First-principles data

Compound & Symmetry & Case & measured & Functional & Remark & Work function [eV] \\
\hline
corundum-type O$_{3}$V$_{2}$ & R$\bar{3}$c & (10$\bar{1}$1) facet, 7.9 Å film & O3V2 (R-3c): work function 4.9 eV (photoemission spectroscopy) & r2SCAN+D3(BJ) & doubtful & 4.19 \\
BiSc$_{5}$ & Cmmm & (010) facet, 20.9 Å film & - & WC & - & 2.74 \\
FeSi$_{2}$ & P4/mmm & (001) facet, 15.3 Å film & FeSi2 (Cmce): work function 4.7 eV (film, ultraviolet photoelectron spectroscopy) & DFT (LDA) & - & 5.65 \\
WRh3 & Pmmn & (100) surface, 6.5 Å film & - & HISS & - & 5.20 \\
NiSe & P-3m1 & sheet, 2 layers & - & r2SCAN+rVV10 & - & 4.87 \\
ordered Ba$_{0.5}$Sr$_{0.5}$Ge & Pmc2$_{1}$ & (010) facet, 12.5 Å film & - & hybrid DFT (HSE06) & - & 2.44 \\
S$_{8}$SnTaW$_{2}$ & - & neutral Va$_\text{S}$ center (next to 1 Ta and 2 W) in a sheet, 36-atom cell & - & DFT (LDA) & doubtful & 6.00 \\
NiTi & Pnma & (010) surface, 4.1 Å film & - & mBEEF & - & 4.31 \\
In$_{2}$Te & - & (100)-oriented slab, about 9 Å thick, with Au for the outermost In & - & SOGGA & - & 4.83 \\
La$_{2}$Pd$_{2}$Pt & Immm & (001) facet, 12.1 Å film & - & r2SCAN+SOC & - & 2.27 \\
Nd2Ni2Al & Immm & (100)-oriented surface, 4.1 Å film & - & DFT (PBEsol) & - & 3.07 \\
Ba & - & (0001)-oriented slab, about 14 Å thick, with Ca for the outermost Ba & - & LDA+U & - & 2.65 \\
AlIn$_{8}$ & I4/mmm & (100) facet, 15.2 Å film & - & DFT (PBEsol) & - & 4.01 \\
Pd4Te & P-421c & (110) surface, 7.6 Å film & - & r2SCAN+SOC & - & 4.47 \\
Au$_{2}$NbZn$_{3}$ & P4/mmm & (101) facet, 8.3 Å film & - & DFT (PBEsol) & - & 4.68 \\
FeIrTi$_{2}$ & Fm$\bar{3}$m & (110) facet, 4.3 Å film & - & DFT (PBEsol) & - & 4.33 \\
Sc$_{3}$Y$_{2}$ & I4/mmm & (110) facet, 7.1 Å film & - & hybrid DFT (HSE06) & - & 2.74 \\
CrMnSe$_{4}$ & - & freestanding sheet & - & GAM & - & 5.44 \\
La2SnO & P4/nmm & (001) surface, 9.2 Å film & - & r2SCAN+D3(BJ) & doubtful & 3.22 \\
Ru$_{3}$Ta & R$\bar{3}$m & (0001) facet, 8.8 Å film & - & DFT (r2SCAN) & - & 4.56 \\
BiFr$_{3}$ & - & (110)-oriented slab, about 10 Å thick & - & DFT (PBEsol) & - & 2.34 \\
BNi$_{6}$Sn$_{2}$ & Fm$\bar{3}$m & (111) facet, 17.4 Å film & - & vdW-DF3-opt1 & - & 4.96 \\
BaPd$_{2}$Sb$_{2}$ & - & (100)-oriented slab, about 7 Å thick & - & vdW-DF3-opt1 & - & 3.94 \\
Au$_{2}$PdSb$_{2}$Sn$_{2}$ & C2/m & (010) facet, 10.6 Å film & - & DFT (PBEsol) & - & 4.54 \\
Al$_{3}$CuSi$_{2}$Zr$_{3}$ & P$\bar{6}$2m & (10$\bar{1}$0) facet, 5.8 Å film & - & hybrid DFT (HSE06) & - & 3.37 \\
AgAuMn & I4mm & (100) facet, 5.0 Å film & - & DFT (r2SCAN) & - & 3.99 \\
Hf$_{3}$MnZr$_{2}$ & Cmmm & (100) facet, 7.3 Å film & - & DFT (PBEsol) & - & 4.24 \\
Mo$_{3}$S$_{10}$Ta$_{2}$ & - & neutral Mo$_\text{Ta}$ center (site 2 of 2) in a sheet, 30-atom cell & - & hybrid DFT (HSE06) & - & 6.15 \\
SnTe3 & P4/nmm & (100) surface, 8.8 Å film & - & DFT (PBEsol) & doubtful: the cells may differ in a second way, such as a distortion that only some of them made, so their differences needn't come from the stated change & 4.45 \\
AsGeNb & P4/nmm & (100) facet, 10.7 Å film & - & DFT (PBEsol) & - & 4.46 \\
BaCaPb & Pnma & (100) facet, 8.8 Å film & - & DFT (r2SCAN) & doubtful: the cells may differ in a second way, such as a distortion that only some of them made, so their differences needn't come from the stated change & 3.61 \\
CoFe$_{2}$Ni$_{3}$ & Cmmm & (010) facet, 10.4 Å film & - & DFT (PBEsol) & - & 4.82 \\